DFT results

formula & space group & case & experimental value & functional & remark & result \\
\hline
CaAl2O4 & P21/m & +2.4% uniaxial strain along [100], other dimensions held & unstrained CaAl2O4 (P21/c): refractive index = 1.643 (at 589 nm) & PBEsol & - & lowest ω_opt(Γ) (< 0 if imaginary) 137.7 cm⁻¹; ⟨ε∞⟩ 3.333; directionally averaged long-wavelength refractive index 1.826 \\
Ni3Pt & R-3m & - & - & LDA & doubtful: it includes the strain energy of another functional's geometry & ΔHf 0.08 eV atom⁻¹ \\
SnMg4Se5 & Immm & - & - & PBEsol+D3(BJ) & doubtful: it includes the strain energy of another functional's geometry & ΔHf -1.07 eV atom⁻¹ \\
RbYS2 & R3m & - & - & DD-RSH-CAM & - & calculated smallest direct gap 4.772 eV \\
SnTi2 & P63/mmc & -3% (0001) biaxial strain & - & HSE06 & - & strain energy 36.51 meV atom⁻¹; average in-plane stress (tensile positive) -11.50 GPa \\
B2PAs & P-4m2 & +1.5% biaxial strain in the (100) plane & - & PBEsol & - & average volume per atom 12.8 Å^3/atom \\
LaNiAl2 & Cmcm & - & - & r²SCAN & - & ΔHf -0.62 eV atom⁻¹ \\
Mg2HfTiN4 & P2/m & +0.5% uniaxial strain along [001] & - & r²SCAN & - & average volume per atom 10.5 Å^3/atom \\
MoNaLiO4 & I-4 & - & - & BEEF-vdW & - & lowest ω_opt(Γ) (< 0 if imaginary) 137.0 cm⁻¹ \\
SnBa3S4 & Pmm2 & at 2 GPa & - & r²SCAN & doubtful & εs 18.2 \\
LiSrP & R-3m & - & - & PET-OMat-S (machine-learned potential) & - & C44 7.97 GPa; Poisson's ratio from the Hill-averaged bulk and shear moduli 0.304; polycrystalline longitudinal elastic wave velocity vl 4.539 km s⁻¹; aggregate shear-wave velocity VS 2.407 km s⁻¹; θD^el 267.2 K \\
Hf2In2O7 & C2/m & - & - & G0W0+BSE & - & refractive index at 589 nm including excitonic effects 2.057 \\
Hf2CuAs3 & P-4m2 & - & - & LDA & - & electronic DOS in a window of about ±0.2 eV centered on the Fermi energy 0.392 states/eV per atom \\
FeB-type TiSi & Pnma & -0.5% biaxial strain in the (001) plane & - & SevenNet-l3i5 (machine-learned potential) & - & lowest ω_opt(Γ) (< 0 if imaginary) 156.2 cm⁻¹ \\
PtRh2V3 & P4/mmm & - & - & HSE06 & - & compression modulus 269 GPa \\
Ga5Al3Sb4As4 & Amm2 & - & - & TM & - & me* 0.06 m0 \\
Li6PO5I & F-43m & - & - & PBEsol & doubtful & hole effective mass (harmonic mean over directions) 3.081 m0 \\
Hf2VS2Se4 & C2 & keeping the SnHf2S2Se4 lattice & - & r2SCAN+rVV10 & - & total magnetic moment per atom 0.12 μ_B/atom \\
In2ScYN4 & P4mm & -1% (001) biaxial strain & - & HSE06 & - & calculated band gap Eg 1.67 eV \\
vanadium aluminium carbide MAX phase & - & -1.5% biaxial strain in (10-10), no Poisson relaxation & - & PBEsol & - & electronic DOS in a window of about ±0.2 eV centered on the Fermi energy 0.529 states/eV per atom; strain energy 7.809 meV atom⁻¹; average in-plane stress (tensile positive) -7.293 GPa \\
Au4CaSb2 & R-3m & - & - & rSCAN & - & electronic DOS in a window of about ±0.2 eV centered on the Fermi energy 0.193 states/eV per atom \\
MgHfNi2 & Immm & - & - & HISS & - & electronic DOS in a window of about ±0.4 eV centered on the Fermi energy 0.480 states/eV per atom \\
Nb2ZrSi2C5 & P3m1 & - & - & LDA & doubtful: it includes the strain energy of another functional's geometry & ΔHf 0.05 eV atom⁻¹ \\
wurtzite CdS & P63mc & -1% uniaxial strain along [0001] & CdS (F-43m): highest zone-centre phonon = 246 cm⁻¹ (film, 4.1 nm, 100 K, in situ resonant Raman) & PBEsol & without LO-TO splitting & highest phonon wavenumber at q = 0 (without LO–TO splitting) 297 cm⁻¹ \\